- ordered Bi₂Te₂Se₀.₅S₀.₅ (P2/m): HSE06+D3(BJ) average volume per atom 30.1 Å³/atom
- Ca₂PF (Pmmn), +3% isotropic strain within the (001) plane: rVV10 average volume per atom 21.9 Å³/atom
- NbRh (P4/mmm): CHGNet 0.3.0 (machine-learned potential) average volume per atom 16.1 Å³/atom; vs measured: volume 15.38 Å³/atom (diffraction)
- In₃NAs₂ (P3m1), -2% isotropic strain within the (10-10) plane: PBEsol average volume per atom 23.2 Å³/atom
- IrRhCdGa (F-43m): r2SCAN average volume per atom 15.0 Å³/atom
- ZnPbAsSb (Cc): HSE06 average volume per atom 29.8 Å³/atom
- KBa₂SbO (P4/mmm): HSE06 average volume per atom 30.7 Å³/atom
- BaSrTe2 (R-3m), -1.5% uniaxial strain along [11-20]: SG4 average volume per atom 38.6 Å³/atom
- Zr₂CN (I4₁/amd): r2SCAN average volume per atom 12.6 Å³/atom
- Ba₂HfOS₃ (Immm): MS1 average volume per atom 24.3 Å³/atom
- Pb₃ZnS₃Te (Pm): PBEsol average volume per atom 31.1 Å³/atom
- Sn3GeS8 (P1): PBEsol average volume per atom 26.2 Å³/atom